[PET-OMat-S (machine-learned potential)] orthorhombic FeB4: heat of formation = -0.18 eV atom⁻¹
[MACE-MPA-0 (machine-learned potential)] PtNi3Si4 (Amm2): heat of formation = -0.47 eV atom⁻¹
[PET-OMAD-S (machine-learned potential)] ZrTaCN (R3m): heat of formation = -1.27 eV atom⁻¹
[PET-MAD-S 1.6+D3(BJ) (machine-learned potential)] delta-GaSe (P63mc): heat of formation = -0.69 eV atom⁻¹ [experiment: GaSe (P-6m2): formation enthalpy = -159 kJ/mol (298 K)]